1. zincblende zinc sulfide, -1.6% axial strain in the [001] direction: Stillinger-Weber (force field) (remark: without LO-TO splitting) highest Γ-point phonon frequency 476 cm-1 [measured: unstrained ZnS (F-43m): highest zone-centre phonon 276.9 cm⁻¹ (inelastic neutron scattering at room temperature)]
2. PdSeS (P21/c), -1% axial strain in the [001] direction: r2SCAN+rVV10 (remark: without LO-TO splitting) highest Γ-point phonon frequency 443 cm-1